Computed values

TiO<sub>2</sub> (P6<sub>2</sub>22) was studied in rSCAN, where its volume equals 19.7 Å³/atom. When TiO2 (P42/mnm) is measured, the volume is 10.41 Å³/atom (diffraction).
TaNbCN (R3m) ((0001) in-plane biaxial strain of +2%) was studied in PBEsol, where its volume equals 11.1 Å³/atom.
Within PET-MAD-S 1.6 (machine-learned potential), BaSrTi2O6 (Amm2) (+0.5% uniaxial strain along [100]) is found to have a volume of 12.5 Å³/atom.
AgCuPdBi (F-43m) was studied in r2SCAN, where its volume equals 18.0 Å³/atom.
Al<sub>6</sub>N<sub>5</sub>As (P3m1) was studied in PET-OMat-S (machine-learned potential), where its volume equals 12.5 Å³/atom.
cubic CsGeI3 (Pm-3m) was studied in PBE+D3, where its volume equals 42.7 Å³/atom. Experimentally, CsGeI3 (R3m) has a volume of 42.79 Å³/atom (293 K, diffraction).
Within SevenNet-l3i5+D3(BJ) (machine-learned potential), HfTi<sub>3</sub>O<sub>8</sub> (Cmmm) ((100) in-plane biaxial strain of +1.5%) is found to have a volume of 11.3 Å³/atom.
Within PBE, TaV<sub>2</sub>MoS<sub>6</sub> (R3) (remark: not the ground state) is found to have a volume of 17.0 Å³/atom.
In<sub>2</sub>PN (R3m) was studied in PBE, where its volume equals 21.0 Å³/atom.
Within r²SCAN+rVV10, HfSiC<sub>2</sub> (P-4m2) is found to have a volume of 13.0 Å³/atom.
Within PBE, SnSiGe<sub>2</sub> (P-4m2) ((100) in-plane biaxial strain of +0.75%) is found to have a volume of 25.9 Å³/atom.
Within GFN1-xTB (tight binding), In<sub>3</sub>GaN<sub>3</sub>As (P3m1) is found to have a volume of 17.9 Å³/atom.